Simulation summary

Q: What does HSE06 give for V$_2$MoCr in No. 225?
A: The atomic volume is 13.0 A^3/atom.

Task: estimate the TM result for MgScTa in No. 107.
Answer: electronic DOS in a window of about ±0.2 eV centered on the Fermi energy 0.535 states/eV per atom, average v$_F$ 2.439 10⁵ m/s, orientationally averaged unscreened plasma frequency 2.568 eV, ab-plane unscreened plasma frequency 2.888 eV, intraband plasma frequency ω$_p$ (E ∥ c) 1.762 eV and (ρλ)_avg over directions 24.44 10⁻¹⁶ Ω m²

Task: estimate the HSE06+D3(BJ) result for P in No. 10 (+0.5% uniaxial strain along [010]) (remark: without LO-TO splitting).
Answer: highest-frequency Γ mode without LO–TO splitting 493 cm-1
Experiment gives unstrained P (orthorhombic A17 black phosphorus, Cmce) a highest zone-centre phonon of 467 cm⁻¹ (Raman).

Task: estimate the r²SCAN result for Zr$_2$TiCo$_6$Sn$_3$ in No. 71.
Answer: net spin moment 0.50 μB/atom

Q: What does r²SCAN give for Ta$_2$CoAl$_3$ in No. 166 (+0.5% uniaxial strain along [11-20])?
A: The a is 5.063 Å, the c-axis length is 11.77 Å, the density is 9.534 g/cc, the average nearest-neighbor distance is 2.590 Å, the shortest Co–neighbor distance in the first coordination shell is 2.446 Å and the longest Co–X distance (X = first-shell neighbor) is 2.449 Å.

Q: What does r²SCAN give for ZnGa$_2$SnN$_4$ in No. 82?
A: The frequency of the lowest Γ-point optical mode (negative values denote imaginary frequencies) is 161.0 cm-1, the orientation-averaged phonon thermal conductivity at 300 K is 61.48 W m-1 K-1, the lattice thermal conductivity κ$_⊥$ (normal to c) at 300 K is 61.12 W m-1 K-1, the c-axis lattice thermal conductivity at 300 K is 62.20 W m-1 K-1 and the direction-averaged lattice contribution to the thermal conductivity at 300 K with every element isotopically pure is 69.04 W m-1 K-1.

Q: What does HSEsol give for Ti6CuRu2Zn3 in Cmmm?
A: The theoretical E$_{gap}$ is 0.00 eV.

Q: What does r²SCAN give for ScInN2 in I41/amd (-0.75% biaxial strain in the (001) plane)?
A: The relative change in the (001) interplanar spacing is 0.657 %.

Task: estimate the PBEsol+D3(BJ)+U result for EuZn$_2$GaSi in No. 107.
Answer: theoretical E$_{gap}$ 0.00 eV

Task: estimate the PBEsol result for K2ThSnSeS3 in Pm.
Answer: atomic volume 28.1 A^3/atom

Q: What does PBEsol give for LaZnAl$_2$Si in No. 42?
A: The electronic DOS in a window of about ±0.4 eV centered on the Fermi energy is 0.452 states/eV per atom.

Task: estimate the MS2 result for RuPtGaGe in F-43m.
Answer: formation energy per atom -0.29 eV atom⁻¹

Q: What does HSE06 give for WC-type MoP?
A: The electronic DOS in a window of about ±0.2 eV centered on the Fermi energy is 0.288 states/eV per atom and the average v$_F$ is 7.882 10⁵ m/s.

Task: estimate the r²SCAN result for Ca$_6$Mg$_2$N in No. 225.
Answer: formation energy per atom -0.36 eV atom⁻¹

Q: What does WC give for BaAg5 in F-43m?
A: The electronic DOS in a window of about ±0.2 eV centered on the Fermi energy is 0.635 states/eV per atom.

Task: estimate the r²SCAN result for In$_4$N$_2$PAs in No. 82 (+1.5% biaxial strain in the (001) plane).
Answer: E(ε) − E(0) 2.870 meV atom⁻¹ and average in-plane stress (tensile positive) 1.466 GPa